Computed values

formula; symmetry; system; method; remark; result; experiment
Pt₄SiP; R3̄m; -; PET-OMat-S (machine-learned potential); -; ΔE_f -0.49 eV atom⁻¹; -
Ag₂Hf; P6/mmm; -; rSCAN; -; "N(E) within ~0.2 eV of E_F 0.594 states/eV per atom; Fermi velocity averaged over the Fermi surface 5.489 10⁵ m/s"; -
WCuPtNi; I-4m2; -; r²SCAN+rVV10; -; ΔE_f 0.00 eV atom⁻¹; -
AlInS₃; R3c; -; PET-OMat-S (machine-learned potential); -; "frequency of the lowest Γ-point optical mode (negative values denote imaginary frequencies) 82.84 1/cm; average lattice thermal conductivity at 300 K 2.935 W m⁻¹ K⁻¹; lattice thermal conductivity perpendicular to the c axis at 300 K 2.615 W m⁻¹ K⁻¹; c-axis component of the lattice thermal conductivity tensor at 300 K 3.575 W m⁻¹ K⁻¹; isotopically pure lattice thermal conductivity κ_pure at 300 K, averaged over x, y and z 2.939 W m⁻¹ K⁻¹"; -
scandium monotelluride; P6̄m2; -; SOGGA; -; calculated bandgap energy 0.00 eV; -
ordered Ge₀.₅Si₀.₅C; P4̄m2; +3% biaxial strain parallel to (001), zero out-of-plane strain; PBEsol; -; "energy difference ΔE with respect to the unstrained lattice 27.86 meV per atom; average of the two in-plane principal stresses (tension taken as positive) 12.90 GPa"; -
lithium peroxide; P6̄m2; -; CAM-B3LYP; -; average volume per atom 8.1 Å^3/atom; LiO (P63/mmc): volume = 8.47 Å³/atom (diffraction)
V₃Se₂; I4/mmm; in the V₃Te₂ lattice; HSE06+D3(BJ); -; frequency of the lowest Γ-point optical mode (negative values denote imaginary frequencies) -192.6 1/cm; -
Ga₂Mg₃O₆; R3m; in the Mg₃In₂O₆ lattice; r2SCAN; -; "mean NN distance 2.037 Å; first-shell ⟨d⟩ at the Ga site 2.097 Å"; -
Ca2CdAl7; P4mm; -; r2SCAN; -; calculated bandgap energy 0.00 eV; -
In₂Ni; I4/mcm; -; HSE12s; -; N(E) within ~0.4 eV of E_F 0.349 states/eV per atom; -
Cd₂Cu₂Ba₂S₅; C2/m; -; HSE06; -; "length of lattice vector a 14.69 Å; b 4.121 Å; lattice constant c 9.283 Å; volumetric mass density 5.079 g cm⁻³; mean NN distance 2.533 Å; ∠(a, c) of the conventional cell 113.7 deg"; -
Al₂SrC₂; P3̄m1; +0.8% biaxial strain parallel to (0001); PBEsol; -; "energy difference ΔE with respect to the unstrained lattice 1.531 meV per atom; average of the two in-plane principal stresses (tension taken as positive) 2.331 GPa"; -
PbSnSeTe; P21/m; -; SOGGA11; -; ΔE_f -0.45 eV atom⁻¹; -
Ti2WIn; P4/mmm; +1% uniaxial strain along [110]; r2SCAN; -; average lateral strain -0.300 %; -
AgK₃Cl₄; Cmmm; -; WC; -; calculated bandgap energy 2.93 eV; -
InCu₂Mg; P4/mmm; -; HSE06; -; bulk modulus K 79 GPa; -
TaVPd10; C2/m; -; PBEsol; -; net magnetic moment μ 0.09 μB/atom; -
Ag₂CuLi₃At₆; P31m; -; PET-MAD-S 1.6 (machine-learned potential); -; ΔE_f -0.73 eV atom⁻¹; -
ScLi₂O₂F; P3̄m1; -; DSH; -; calculated bandgap energy 7.89 eV; -
ZnCu₂GeTe₃S; Cm; +2.4% axial strain in the [010] direction; PBEsol; without LO-TO splitting; highest optical phonon frequency at Γ 301 1/cm; -
Na3H2F; I4/mmm; -; PBEsol; -; frequency of the lowest Γ-point optical mode (negative values denote imaginary frequencies) 125.0 1/cm; -
ordered CdS₀.₄Se₀.₆; R3̄m; -; PBEsol; -; ΔE_f -0.50 eV atom⁻¹; -
nickel germanide; P6/mmm; -; PBEsol+DMFT; -; "largest paramagnetic-state d-shell local moment at long times 0.056 μ_B; maximum instantaneous local moment of a d shell 0.983 μ_B; ratio of the quasiparticle effective mass to the band mass 1.176"; -
Na2CuAsSe4; I-42m; on the lattice of Na2CuAsS4; LDA; -; calculated bandgap energy 0.15 eV; -
HfZnAg₂Te₄; I4̄; -; N12; -; ΔE_f -0.26 eV atom⁻¹; -
Mo₂CaO₄; I4₁/amd; +2.4% axial strain in the [100] direction; HSE06; -; "calculated E_g^dir 2.088 eV; highest spin magnetic moment among all atomic sites 1.796 μ_B; energy difference ΔE with respect to the unstrained lattice 5.573 meV per atom; uniaxial stress (tension positive) 6.149 GPa"; -
Sc₂MgN; R3̄m; -; HSE06; -; "elastic stiffness c13 22.37 GPa; elastic stiffness c33 165.5 GPa; elastic stiffness c44 41.35 GPa; ν_VRH 0.218; aggregate compressional wave velocity V_P 7.277 km s⁻¹; transverse acoustic velocity v_T in polycrystalline form 4.369 km s⁻¹"; -
Al₅MoTi₂; Pmmm; -; PBEsol; -; ΔE_f -0.35 eV atom⁻¹; -
VSnSSe3; Cm; on the lattice of ZrSnSSe3; optB86b-vdW; -; net magnetic moment μ 0.17 μB/atom; -
Al₃In₂Sc₂N₇; R3m; -; PET-OMat-S (machine-learned potential); without LO-TO splitting; highest optical phonon frequency at Γ 678 1/cm; -
chalcopyrite silver gallium telluride; -; +3% biaxial strain parallel to (110); rev-vdW-DF2; -; average volume per atom 32.9 Å^3/atom; unstrained AgGaTe2 (I-42d): volume = 29.51 Å³/atom (diffraction)